Formula, Space group, System, measured, Theory, Remark, Result
anatase TiO2, I41/amd, -2.25% uniaxial strain along [001], "unstrained TiO2 (anatase, I41/amd): electronic permittivity = 6.25 (at 600 nm), refractive index = 2.6 (at 589 nm, single value), size of the birefringence = 0.0732 (at 589 nm, 298 K)", DFT-PBE, -, lowest zone-center optical phonon frequency (negative if imaginary) 110.0 1/cm; mean electronic dielectric constant ε_∞ 6.734; static refractive index n(0) averaged over directions 2.595; optical anisotropy Δn (n_e − n_o) -0.103
ordered W0.75Mo0.25S2, Imm2, uniaxially strained by -3% along [100], -, GFN1-xTB (tight binding), -, volume 16.8 Å³ per atom
YTaAg2Cu8, R3m, "biaxial ε_∥ = +1%, (0001) plane", -, SevenNet-l3i5 (machine-learned potential), -, E(ε) − E(0) 1.651 meV atom⁻¹; mean biaxial stress (tension positive) 1.826 GPa
brucite MgH2O2, P-3m1, +2.25% shear strain between [0001] and [1-100], -, rev-vdW-DF2, -, E(ε) − E(0) 0.460 meV atom⁻¹; shear stress τ 0.776 GPa
CuScSe2, I4_1/amd, -, -, WC, -, calculated band gap 0.00 eV
Bi2Te3, R-3m, -, "hole mass = 0.21 m_e (300 K), shear modulus = 18 GPa (polycrystal, 300 K, resonant ultrasound), Young's modulus = 32.4 GPa (single crystal, bulk, nanoindentation), C11 = 68.47 GPa (single crystal, 300 K, sound velocity), C12 = 21.77 GPa (single crystal, 300 K)", r2SCAN+D4, -, harmonic mean of the directional hole effective masses 0.191 m0; modulus of rigidity (Hill average) 17.43 GPa; Young's modulus (Voigt–Reuss–Hill average) 43.22 GPa; second-order elastic constant C11 68.66 GPa; second-order elastic constant C12 18.36 GPa
Zn3In2S6, P3m1, -, band gap = 2.8 eV (optical absorption), PBEsol+D4, -, calculated band gap 0.21 eV
rock-salt ZrN, Fm-3m, -2.4% uniaxial strain along [001], -, DFT-PBE, -, average DOS within approximately ±0.2 eV of the Fermi level 0.327 states/eV per atom; average electron speed at the Fermi level 10.16 10⁵ m/s; E(ε) − E(0) 11.68 meV atom⁻¹; uniaxial normal stress (compression negative) -13.03 GPa
MgFBr, P6_3/mmc, uniaxially strained by -1.2% along [1-100], -, optB88-vdW, -, harmonic mean of the directional hole effective masses 1.711 m0; E(ε) − E(0) -1.412 meV atom⁻¹; uniaxial normal stress (compression negative) -0.008 GPa
Ni6SbTe2, I4mm, -, -, PET-OMAD-S (machine-learned potential), -, volume 14.9 Å³ per atom
BaSrHf2O6, P4/mmm, -, -, PBE0@PBE, -, calculated lowest direct band-gap energy E_dir 6.405 eV
SnGe7S2Se6, Pm, "biaxial ε_∥ = -1.6%, (001) plane", -, rev-vdW-DF2, -, lattice constant a 4.285 Å; lattice parameter b 3.824 Å; cell parameter along the c axis 22.26 Å; theoretical density 5.305 g/cc; mean distance to the closest neighbouring atom 2.552 Å; shortest Sn–neighbor distance in the first coordination shell 2.668 Å
NaInI2O6, Pc, "biaxial ε_∥ = +0.75%, (001) plane", -, DFT-PBEsol, -, longest In bond length in the first coordination shell 2.200 Å; ε_zz (z normal to the (001) plane) -0.720 %
CaGe2, P-3m1, -, -, DFT-PBEsol, -, theoretical density 4.556 g/cc; mean distance to the closest neighbouring atom 2.688 Å; lattice constant a 4.004 Å; cell parameter along the c axis 4.866 Å; avg. NN distance at the Ca site (6 neighbors) 3.004 Å
InGaSeTe, R3m, "biaxial ε_∥ = -3%, (0001) plane", -, DFT (LDA), -, volume 27.1 Å³ per atom
PbVO3, P4mm, -0.8% biaxial strain in the (110) plane, -, DFT-r2SCAN, -, net magnetization 0.20 μ_B/atom
Ge2InTaO6, P4/mmm, -, -, vdW-DF-cx, doubtful, harmonic mean of the directional hole effective masses 0.749 m0
Nd2NiAs2, P6_3/mmc, -, -, DFT-PBE, -, volume 22.8 Å³ per atom
FeSb2, I4/mcm, -, -, rVV10, not the ground state; doubtful, total-energy difference E − E_Pnnm 200.6 meV atom⁻¹
L10 ZnPd, -, -, -, AM05+SOC, -, average DOS within approximately ±0.2 eV of the Fermi level 0.221 states/eV per atom; average electron speed at the Fermi level 11.09 10⁵ m/s
Mg6ZnS7, R-3m, -, -, MACE-MPA-0 (machine-learned potential), -, modulus of rigidity (Hill average) 43.51 GPa; Young's modulus (Voigt–Reuss–Hill average) 108.6 GPa; second-order elastic constant C11 133.8 GPa; second-order elastic constant C12 44.93 GPa; second-order elastic constant C13 37.10 GPa; second-order elastic constant C33 140.7 GPa
MnFeCoNi5, Pmm2, "biaxial ε_∥ = +1%, (001) plane", -, DFT-PBE, -, average DOS within approximately ±0.2 eV of the Fermi level 0.742 states/eV per atom; spin polarisation of the electronic states near the Fermi level -20.81 %; maximum local spin moment 3.088 μB
MoPF, P-6m2, -, -, rVV10, -, average DOS within approximately ±0.2 eV of the Fermi level 0.799 states/eV per atom; spin polarisation of the electronic states near the Fermi level 37.65 %; maximum local spin moment 0.471 μB
TiReSe3Te, P3m1, P = 6 GPa, -, DFT (LDA), -, average DOS within approximately ±0.2 eV of the Fermi level 0.775 states/eV per atom
Zr2VWSe8, -, "2D form, under an in-plane biaxial strain of +3.6%", -, DFT-r2SCAN, not the ground state, average DOS within approximately ±0.2 eV of the Fermi level 0.382 states/eV per atom; spin polarisation of the electronic states near the Fermi level 75.72 %; maximum local spin moment 1.738 μB
ordered PbS0.875Se0.125, P2/m, "biaxial ε_∥ = -1.5%, (001) plane", -, DFT-HSE06, -, calculated lowest direct band-gap energy E_dir 0.674 eV
Sc3LaN, Pm-3m, -, -, DFT (LDA), -, bulk elastic modulus 86 GPa
AgSn2, Fm-3m, -, -, CHGNet 0.3.0 (machine-learned potential), -, second-order elastic constant C11 44.07 GPa; second-order elastic constant C12 47.61 GPa; second-order elastic constant C44 -1.96 GPa
Cu3Sn, P6_3/mmc, -, -, DFT-r2SCAN, "doubtful: the k-mesh, or the interpolation on it, may be too coarse", cell parameter along the c axis 4.238 Å
ScAl3O6, R3, +1.2% uniaxial strain along [0001], -, DFT-PBEsol, -, mean ε_trans -0.233 %
ordered Sb2Se1.5Te1.5, -, "2D form, uniaxial strain of +2.25% parallel to the shortest primitive vector", -, LAK, -, CBM depth below vacuum 4.55 eV
CdZnSe2, P3m1, -, -, WC, -, volume 25.6 Å³ per atom